Pb2SeTe(100) surface (Pmn2_1), 11.1 Å film / r2SCAN (remark: doubtful: the cells may differ in a second way, such as a distortion that only some of them made, so their differences needn't come from the stated change) / calculated energy gap: 0.8 eV [observed: bulk PbSe0.5Te0.5 (alloy, Fm-3m): band gap 0.3 eV (300 K, optical gap)]
BiTe2Br4 (P-1), sheet, 1 layer / HSE06+D3 / calculated energy gap: 1.6 eV